DFT results

SiSe₂ (I4̄2d, #122); at 0 K, r2SCAN; largest clamped electro-optic coefficient: 3.85 pm/V; n³r^S in the optimum orientation: 53.4 pm/V; maximum clamped n³r/ε (ε along the applied field): 6.86 pm/V
RuRhCuSn (F4̄3m, #216); GGA-PBEsol; atomic volume: 14.4 Å³/atom
CaLuC4 (I41/amd); r²SCAN; minimum plasma energy over polarizations: 3.32 eV; flat-surface solar absorptance: 35 %; localised surface plasmon Q factor (−ε_1/ε_2) for 633 nm light: 3.32; reflectivity at 633 nm: 77 %; luminous transmittance in daylight (10 nm film): 92 %
Ca2TiO4 (I4/mmm); r²SCAN; electron effective mass: 0.65 m_0
Au₃ScCl₆ (R3̄, #148); r2SCAN+rVV10; ρ_calc: 5.90 g/cm3; energy relative to the most stable decomposition products: 36 meV per atom; E_coh per atom: 3.51 eV per atom
CuAlBr₄ (P4̄2c, #112); HSE; computed energy gap: 3.99 eV [measured: optical gap 4.39 eV (powder, diffuse reflectance onset)]
LaReRuSi₂ (I4̄m2, #119); r²SCAN; magnetization M: 0.00 μB/atom
Be₂VO₃F₃ (C2, #5); r²SCAN; computed energy gap: 3.21 eV
hexagonal Pd₂Si; GGA-PBEsol; resistivity ρ at 300 K: 20.4 μΩ·cm [measured: resistivity 30 μΩ cm]
Li₆HgBi (R3̄m, #166); r2SCAN+rVV10; formation energy from the elements: -0.42 eV per atom
KNaB2O4 (R3); r2SCAN, of the electrons alone, at long wavelengths; refractive index n: 1.530; optical anisotropy Δn: 0.103
RbGeBr₃ (R3c, #161); HSE; computed energy gap: 1.67 eV [measured: RbGeBr3 (perovskite): band gap 2.74 eV]
Rb₂SeBr₄ (P4/mmm, #123); r2SCAN+rVV10; computed energy gap: 1.61 eV
La5Ru2Bi (I4/mcm); GGA-PBEsol; formation energy from the elements: -0.44 eV per atom
Er₂CBi (P6₃/mmc, #194); PBEsol, Reuss's bound at 300 K; B_R (300 K, PBEsol): 84.9 GPa
RbAgTe (Pnma, #62); HSE06+D3; atomic volume: 28.5 Å³/atom
ThTaN₃ (Pnma, #62); r2SCAN+rVV10; maximum eigenvalue of the hole effective-mass tensor: 0.73 m_0; splitting between the top two valence bands at the VBM: 0.02 eV; minimum interband spacing to the next-higher band over near-edge electron states: 0.14 eV; minimum splitting between the top two valence bands near the VBM: 0.00 eV; energy separation between the CBM and the opposite-spin conduction band edge: 0.00 eV; energy separation between the VBM and the opposite-spin valence band edge: 0.00 eV
Tc₄Pt₂H (Cm, #8); r²SCAN; atomic volume: 12.7 Å³/atom
TiCu₂ (Cmcm, #63); r²SCAN; atomic volume: 13.1 Å³/atom
AlSe (P6₃/mmc, #194); HSE; atomic volume: 27.6 Å³/atom
TlLaO2 (R-3m); HSE; computed energy gap: 2.76 eV
RbBe₂(BO₃)F₂ (R32, #155); r2SCAN, of the electrons alone, at long wavelengths; optical anisotropy Δn: 0.072; refractive index n: 1.482 [measured: size of the birefringence 0.078 (at 400 nm)]
C₃N₃Cl₃ (C2/c, #15); HSE06+D3; computed minimum direct band gap: 5.46 eV; ρ_calc: 1.95 g/cm3; energy relative to the most stable decomposition products: 113 meV per atom
La₂CoAlO₆ (I4/m, #87), spin-restricted; r2SCAN+U; formation energy from the elements: -3.13 eV per atom
TlPb₃S₄ (Cmmm, #65); r²SCAN; atomic volume: 26.2 Å³/atom
PmErIn2 (Fm-3m); PBEsol, at 300 K with vibrations; PBEsol volume at 300 K including vibrational effects: 26.26 Å³/atom
LiTbPt₂ (Fm3̄m, #225); GGA-PBEsol; formation energy from the elements: -0.82 eV per atom
CdCN₂ (R3̄m, #166); r2SCAN+rVV10; formation energy from the elements: -0.05 eV per atom
wurtzite CdSe (P6₃mc, #186); r2SCAN+rVV10; magnetization M: 0.00 μB/atom
RbMoO₃F (P1, #1); r²SCAN; atomic volume: 16.6 Å³/atom
ZrTiO₄ (Pc, #7); r²SCAN; formation energy from the elements: -3.52 eV per atom [measured: ZrTiO4 (Pbcn): formation enthalpy -2024.1 kJ/mol (298 K)]
BaHgO₂ (P6₃/mmc, #194); HSE; computed minimum direct band gap: 4.15 eV; computed energy gap including spin-orbit interaction: 4.00 eV; ρ_calc: 6.52 g/cm3; energy relative to the most stable decomposition products: 26 meV per atom